First-principles data

tetragonal AgGaS<sub>2</sub> was studied in PET-MAD-S 1.6 (machine-learned potential) (remark: without LO-TO splitting), where its highest-frequency Γ mode without LO–TO splitting equals 345 cm⁻¹. When it is measured, the highest zone-centre phonon is 368 cm⁻¹ (a transverse E mode).
Within AM05, Pt<sub>6</sub>SnPb<sub>5</sub> (R32, No. 155) is found to have an average DOS within approximately ±0.4 eV of the Fermi level of 0.454 states/eV per atom.
CoNbVO<sub>6</sub> (P1, No. 1) was studied in PBEsol+DMFT, where its largest long-lived d-shell local moment in the paramagnetic state equals 2.819 Bohr magnetons and its largest unscreened (instantaneous) d-shell local moment equals 2.859 Bohr magnetons.
Within r²SCAN, SrPb<sub>2</sub>Te<sub>3</sub> (P-3m1, No. 164) is found to have an average volume per atom of 36 Å³/atom.
Within HSE12s, LaAg<sub>2</sub>GaS<sub>4</sub> (I-4, No. 82) is found to have a Debye temperature from elastic wave velocities of 169.7 K.
InAl<sub>3</sub>SbAs<sub>3</sub> (P3m1, No. 156) (biaxial ε<sub>∥</sub> = +3%, (10-10) plane) was studied in DD-RSH-CAM, where its calculated band gap equals 0.8 eV.
Within PET-OMAD-S (machine-learned potential), AuIn2 (Fm-3m) is found to have an average volume per atom of 23 Å³/atom. In the lab, AuIn2 (Fm-3m) shows a volume of 22.91 Å³/atom (diffraction).
Within r²SCAN, W2N (R-3m) (at 8 GPa) is found to have a lattice constant a of 2.856 Å, a length of lattice vector c of 15.05 Å, a crystallographic density D<sub>x</sub> of 17.89 g/cc, a ⟨d<sub>NN</sub>⟩ of 2.151 Å and a mean W-site bond distance (CN = 3) of 2.151 Å. In experiments on W2N (cubic, Fm-3m) at ambient pressure, the density is 17.7 g/cm³.
Within HSE, Ta2GeC (P63/mmc) is found to have a bulk modulus B of 228 GPa.
Cu<sub>2</sub>HgGeS<sub>2</sub>Te<sub>2</sub> (Fmm2, No. 42) was studied in r²SCAN, where its lattice constant a equals 8.285 Å, its b equals 8.332 Å, its length of lattice vector c equals 11.20 Å, its crystallographic density D<sub>x</sub> equals 6.180 g/cc and its ⟨d<sub>NN</sub>⟩ equals 2.423 Å.
Within PET-OMat-S (machine-learned potential), InAl<sub>2</sub>N<sub>3</sub> (I-4m2, No. 119) (under 5 GPa pressure) is found to have an average volume per atom of 12 Å³/atom.
Within r²SCAN+D3(BJ), BeCdSe2 (Pna21) is found to have a relative permittivity ε<sub>r</sub> (electronic contribution, averaged over directions) of 6.078 and a static refractive index n(0) averaged over directions of 2.465.
SrRhZn (P4/nmm, No. 129) was studied in GGA-PBEsol, where its ρλ figure of merit for basal-plane transport equals 12.19 10⁻¹⁶ Ω m², its out-of-plane (c-axis) ρλ product equals 32.36 10⁻¹⁶ Ω m², its VRH Poisson's ratio equals 0.306, its longitudinal sound speed in the polycrystalline material equals 3.465 km s⁻¹, its isotropic aggregate V<sub>S</sub> equals 1.833 km s⁻¹ and its Debye temperature from elastic wave velocities equals 219.5 K.
BeAg2SnSe4 (I-42m) was studied in GGA-PBEsol, where its formation energy from the elements equals -0.3 eV/atom.
HfCuGaAl (Pmmm, No. 47) was studied in r²SCAN, where its bulk resistivity at room temperature equals 13 micro-ohm cm.
Ca2Zn2SiGe (P-6m2) was studied in GGA-PBEsol, where its lowest zone-centre optic mode frequency (negative when imaginary) equals 56.77 cm⁻¹.
LaSeF (R-3m, No. 166) was studied in GGA-PBEsol (remark: without LO-TO splitting), where its highest-frequency Γ mode without LO–TO splitting equals 363 cm⁻¹.
Within HSE06+D3(BJ), Cu<sub>2</sub>HOCl (P4mm, No. 99) is found to have an average volume per atom of 12 Å³/atom.
Hf<sub>2</sub>MoAg (P4/mmm, No. 123) was studied in HSE, where its average DOS within approximately ±0.2 eV of the Fermi level equals 0.621 states/eV per atom and its mean carrier speed at the Fermi energy equals 4.914 10⁵ m/s.
ordered In<sub>0.75</sub>Ga<sub>0.25</sub>Te (Cmcm, No. 63) was studied in r²SCAN, where its calculated minimum vertical band gap equals 0.298 eV.
Within PET-MAD-S 1.6 (machine-learned potential), Nb<sub>4</sub>B<sub>2</sub>SnGe (P-6m2, No. 187) is found to have a formation energy from the elements of -0.6 eV/atom.
P<sub>2</sub>Te<sub>2</sub>S (R-3m, No. 166) was studied in rVV10, where its average volume per atom equals 24 Å³/atom.
Within MACE-MPA-0 (machine-learned potential), TaNbMoAl (P4mm, No. 99) is found to have a bulk modulus B of 171 GPa.
Within HSE, GaAlAsSb (Pmc2<sub>1</sub>, No. 26) (biaxial ε<sub>∥</sub> = -0.5%, (100) plane) is found to have a calculated band gap of 0.9 eV.